Computed values

* BaCoWSnO6 (F-43m): SevenNet-l3i5 (machine-learned potential) lowest ω_opt(Γ) (< 0 if imaginary) -132.2 cm⁻¹
* TaKO2S (P4/mmm, tetragonal), at 10 gigapascals: SevenNet-l3i5 (machine-learned potential) atomic volume 15.2 Å³/atom
* PtRuS4 (Cmmm, orthorhombic): LAK (remark: doubtful: it includes the strain energy of another functional's geometry) E_f -0.21 eV atom⁻¹
* SnGe3O8 (Cmmm, orthorhombic): DFT (PBEsol) D_calc 6.352 g/cm^3, average nearest-neighbor distance 1.913 Å, cell parameter a 6.347 Å, lattice parameter b 6.429 Å, c lattice constant 5.953 Å, average distance from the Ge site to its 6 nearest neighbors 1.914 Å
* Ge3Si (P3m1, trigonal), biaxial ε_∥ = -0.75%, (0001) plane: rSCAN E(ε) − E(0) 1.623 meV/atom, mean in-plane normal stress in the tension-positive convention -1.556 GPa
* LuInGa2O6 (P-3m1), -3% biaxial strain in the (0001) plane, other dimensions held: DFT (PBEsol) mean in-plane normal stress in the tension-positive convention -14.86 GPa
* sibirskite (CaHBO3), biaxial ε_∥ = +2%, (001) plane: HSE06@PBE calculated minimum direct energy gap 6.583 eV
* MgCu6Zn (P4/mmm), +1.6% biaxial strain in the (110) plane, other dimensions held: PBEsol+D3 density of states within about 0.2 eV of the Fermi energy 0.301 states/eV per atom
* TlCu2Te2 (I4/mmm, tetragonal): DFT (r2SCAN) cell parameter a 4.019 Å, c lattice constant 15.49 Å, D_calc 7.787 g/cm^3, average nearest-neighbor distance 2.811 Å; vs observed: c = 15.21 Å (single crystal, single-crystal X-ray diffraction)
* NiPdCoMn (Pmm2, orthorhombic), biaxial ε_∥ = +1%, (010) plane: DFT (LDA) magnetic moment 1.47 μB per atom
* TaBi2SbO8 (Cm, monoclinic), biaxial ε_∥ = -0.75%, (010) plane: SevenNet-0 (machine-learned potential) atomic volume 14.0 Å³/atom
* Pd3Nb2Te8 (Pbam): PBE0@PBE (remark: doubtful: the step to a band edge, which was taken from another method's bands, may not hold here) calculated minimum direct energy gap 1.305 eV
* rhombohedral perovskite potassium niobate, +0.5% axial strain in the [11-20] direction: DFT (PBE) total (electronic + ionic) dielectric constant 30.8; vs observed: unstrained KNbO3 (Amm2): static permittivity 700 (293 K, approximate value)
* SnGeO2, sheet: PBE0@PBE calculated E_g 3.22 eV
* Ag2CuSn (Pmn21), +0.8% biaxial strain in the (100) plane: DFT (PBEsol) largest Cu–ligand distance in the first coordination shell 2.967 Å, strain perpendicular to the (100) plane -0.953 %
* Na2Ag2SeTe (P4mm): PBE+D3 modulus of rigidity (Hill average) 16.75 GPa, Young's modulus E in the Hill approximation 43.85 GPa, C11 66.09 GPa, C12 17.19 GPa, C13 29.31 GPa